According to DFT (r2SCAN), PtPd₄Se₈ (R3̄m, rhombohedral) has a DOS within ~0.4 eV of EF of 0.367 states/eV per atom.

According to PET-MAD-S 1.6 (machine-learned potential), Ca3PtGa3Sn2 (P-62m) has an average volume per atom of 22.8 Å³ per atom.

At the WC level, RhPt₂Zn (I4/mmm, tetragonal) shows a magnetic moment of 0.00 μB per atom.

According to MS0, an As_S center in Ag₂HgSnS₂Se₂ (C2, monoclinic) (1 in every 8 substituted) (remark: doubtful: it includes the strain energy of another functional's geometry) has a ΔE_sub of 0.90 eV.

At the HISS level, a N_B center (5-fold site) in Sr₃Rh₈B₆ (Fmmm, orthorhombic) (1 in every 12 substituted) shows a DOS within ~0.4 eV of EF of 0.160 states/eV per atom.

At the DFT (r2SCAN) level, a neutral Nᵢ center in MgAuCu₂ (P4/mmm, tetragonal) (periodic cell with 32 atoms) shows a largest displacement of a host atom of 0.084 Å.

At the vdW-DF3-opt2 level, a Cs_K center (site 1 of 2) in RbK₂BiI₆ (R3, rhombohedral) (1 in every 8 substituted) (remark: doubtful: it includes the strain energy of another functional's geometry) shows a ΔE_sub of -0.17 eV.

According to hybrid DFT (HSE06), L10 CoPt (remark: doubtful: it relaxed to a cell whose proportions differ from the given one's by over 8%) has a DOS within ~0.4 eV of EF of 0.298 states/eV per atom, a near-EF spin polarization of -36.02 % and a largest on-site spin moment of 2.466 μB. Experimentally, it has an ordered moment of 1.7 μB (for Co, on a powder).

According to TPSSh, barium metaniobate (Pbam, orthorhombic) has a theoretical widest DOS gap near the Fermi level EF of 3.618 eV and a theoretical energy of the lowest unoccupied state relative to the highest occupied state of 3.618 eV. In experiments on BaNb2O6 (C2221), the band gap is 3.77 eV (powder, diffuse reflectance).

At the SevenNet-0 (machine-learned potential) level, Fe4Se3S3 (R32) shows a formation energy per atom of -0.34 eV atom⁻¹.

According to BEEF-vdW, a neutral V_Se center in KScSeTe (R3m, rhombohedral) (periodic cell with 28 atoms) (remark: doubtful: the moment doesn't fit the electron count, so bands are partly filled on this k-mesh) has a total spin moment ms of the cell of 1.733 μB and a largest on-site spin moment of 0.153 μB.

According to DFT (r2SCAN), Pt₂AgAuGa₄ (Pm, monoclinic) has a formation energy per atom of -0.42 eV atom⁻¹.